Calculated properties

Calculations on TiZrGeSi₃ (C2, #5) (uniaxial strain ∥ [001]: +1.2%) with DFT (r2SCAN) yield a maximum distance from Ge to its first-shell neighbors of 3.391 Å and an average transverse strain of -0.250 %. With MS-PBEl, we obtain for strontium iron niobate (Sr₂FeNbO₆) (C2/m, #12) (uniaxial ε_[010] = +2.4%, ε_⊥ = 0) (remark: not the ground state) a magnetic moment per atom of 0.20 μB/atom. With DFT (r2SCAN), we obtain for NiAs-type AlAs (P63/mmc) (-2% biaxial strain in the (0001) plane) a strain component in the direction normal to (0001) of 1.628 %. With vdW-DF-cx, we obtain for alpha-PbO2-type magnesium hydride a theoretical electronic band gap of 3.76 eV. With DFT (PBEsol), we obtain for Yb₄SiSe₃ (P2/c, #13) a formation energy from the elements of -1.54 eV per atom. With DFT-LDA, we obtain for MgSe₂ (Pnnm, #58) a cell volume per atom of 22.1 Å3/atom. Calculations on SnZrS₄ (P-4m2, #115) with DFT (PBEsol) yield a cell volume per atom of 23.0 Å3/atom. With PET-OMat-S (machine-learned potential), we obtain for In2AlGa2P4As (Cm) (-1.2% uniaxial strain along [100]) a cell volume per atom of 23.3 Å3/atom. Calculations on MoV₂Se₄Te₂ (P-6m2, #187) with hybrid DFT (HSE06) yield a magnetic moment per atom of 0.23 μB/atom. With DFT (r2SCAN), we obtain for MgGeS₃ (Pnma, #62) a hole conductivity effective mass (directional harmonic mean) of 0.414 mₑ and an optical transition energy (median) of 3.221 eV. Calculations on Au₅Pt (P-62m, #189) (uniaxial strain ∥ [1-100]: -3%) with DFT (r2SCAN) (remark: doubtful) yield a strain energy of 8.475 meV/atom. With SCAN+rVV10, we obtain for MgHg6Se5Te2 (R3m) (remark: doubtful: it includes the strain energy of another functional's geometry) a formation energy from the elements of -0.28 eV per atom. Calculations on Sb₄O₂S₂TeSe (P-1, #2) (P-1-ordered, unlike-pair fraction 100%) with MACE-MPA-0+D3(BJ) (machine-learned potential) yield a cell volume per atom of 23.2 Å3/atom. With PBEsol+U, we obtain for AlPdLu (Pnma, #62) a density of electronic states g(E) within roughly 0.4 eV on either side of the Fermi level of 0.478 states/eV per atom. With DFT (r2SCAN), we obtain for Ga₂AgPd (P4/mmm, #123) (remark: doubtful) a mean Fermi speed of 9.141 10⁵ m/s. Calculations on silver tetrachloroaurate (AgAuCl₄) (C2/m, #12) (uniaxial strain ∥ [001]: +3%) with HSE06+D3 yield a theoretical electronic band gap of 1.90 eV. Calculations on GaCdTiMg (Pmmm, #47) ((010)-plane biaxial strain: -0.5%) with DFT (r2SCAN) yield a cell length a of 3.960 Å, a lattice parameter b of 4.106 Å, a c-axis length of 4.331 Å, a calculated density of 5.996 g/cm3, a mean NN distance of 2.852 Å and a shortest Ti–neighbor distance in the first coordination shell of 2.852 Å. Calculations on Mg3Zn4S5Se2 (R3m) with DFT (r2SCAN) yield an electron effective mass of 0.21 mₑ. With hybrid DFT (HSE06), we obtain for TlCdN₃O₆ (R3, #146) an electron effective mass of 2.02 mₑ. Calculations on Ta3Co7FeAl (P3m1) with DFT (PBEsol) yield a density of electronic states g(E) within roughly 0.4 eV on either side of the Fermi level of 1.187 states/eV per atom, a spin polarization around the Fermi energy of -5.87 % and a largest atomic spin magnetic moment of 1.074 μ_B. With DFT (r2SCAN), we obtain for CeNi (Cmcm) (+1% uniaxial strain along [010]) a cell volume per atom of 20.1 Å3/atom. With QSGW, we obtain for fluorine (F) (Cmce, #64) a theoretical electronic band gap of 12.28 eV. Calculations on LaCoGa6 (P4/mmm) with HSE03 yield a compression modulus of 89 GPa. When C2H9N11O8 (C2/c) at ambient pressure is measured, the volume is 9.33 Å³/atom (200 K, diffraction). Calculations on C2H9N11O8 (C2/c) (at 2 GPa) with PET-OMAD-S+D3(BJ) (machine-learned potential) yield a cell volume per atom of 8.3 Å3/atom. With r2SCAN+rVV10, we obtain for MoHfSnS₆ (P3m1, #156) (at p = 2 GPa) a density of electronic states g(E) within roughly 0.2 eV on either side of the Fermi level of 0.185 states/eV per atom. With rVV10, we obtain for C₆H₈Cl₆Cu₂N₄ (P-1, #2) (-2.4% (001) biaxial strain, out-of-plane dimension fixed) (remark: not the ground state) a magnetic moment per atom of 0.08 μB/atom. With DFT-LDA, we obtain for Ba2SrWO6 (C2/m) (+2.25% biaxial strain in the (010) plane) a strain energy of 10.24 meV/atom and an average of the two in-plane principal stresses (tension taken as positive) of 4.587 GPa. Calculations on Al₃OsHf₂ (P6₃/mmc, #194) with optPBE-vdW yield a lowest zone-centre optic mode frequency (negative when imaginary) of 76.09 1/cm. With DFT (r2SCAN), we obtain for WTaN₂ (Imm2, #44) a compression modulus of 380 GPa. With SevenNet-l3i5 (machine-learned potential), we obtain for CoRu₂Ta (Pmm2, #25) a formation energy from the elements of -0.22 eV per atom. With DFT (r2SCAN), we obtain for NaLuSe2 (R-3m) (on the lattice of NaGdSe2) a theoretical electronic band gap of 2.55 eV. With DFT (r2SCAN), we obtain for Sc5MnPd4 (P4/mmm) (spins alternating (001) planes) a cell volume per atom of 18.1 Å3/atom.